Crystal, Symmetry, Case, Method, Remark, Result, lab value
C₁₀H₁₆N₂O₂, P1̄, P = 1 GPa, HISS, -, calculated min. direct gap 4.509 eV, -
Co₅FeGa₂, I4/mmm, -, r²SCAN-L, -, density of states N(E) averaged over approximately EF ± 0.2 eV 0.705 states/eV per atom; spin polarization near the Fermi level -49.30 %; largest atomic spin magnetic moment 2.830 Bohr magnetons, -
Cd₂CuSe₄Sn, Imm2, -, r²SCAN+rVV10, -, formation energy -0.2 eV per atom, -
Pb6SiS8, F-43m, -, r2SCAN, -, formation energy -0.6 eV per atom, -
S₃Se₄Zn₇, Imm2, "+1% equibiaxial strain in (001), other strain components zero", r2SCAN, -, calculated min. direct gap 1.913 eV, -
Ca₄MgS₆Sr, C2/m, -, r2SCAN, -, cell volume per atom 23 Å³/atom, -
C8H6S2, P21/c, +0.75% uniaxial strain along [001], SCAN, -, electron effective mass 2.87 m_0, -
chalcopyrite-type CuN₂P, -, +0.8% biaxial strain parallel to (100), HSE06, -, unit-cell edge length c 7.680 Å; density 5.271 g/cm3; average nearest-neighbor distance ⟨dNN⟩ 1.761 Å; d_min(N–first shell) 1.639 Å; maximum first-shell N–neighbour separation r_max 1.642 Å; perpendicular strain ε⊥ along the (100) normal -0.763 %, "unstrained CuN2P (I-42d): a = 4.503, c = 7.616 Å (powder X-ray diffraction)"
ordered HgGeSe₀.₅S₀.₅, P2₁/m, -, LDA, doubtful: it includes the strain energy of another functional's geometry, formation energy -0.1 eV per atom, -
Ca4TiN4, P-1, -1% uniaxial strain along [001], HSE06, -, calculated min. direct gap 2.634 eV, -
GeBi2Sb2Te7, P-3m1, -0.75% uniaxial strain along [11-20], LDA, -, cell volume per atom 31 Å³/atom, -
CH₃N₃O₂Se, P1̄, -, r²SCAN+D3(BJ), -, cell volume per atom 12 Å³/atom, -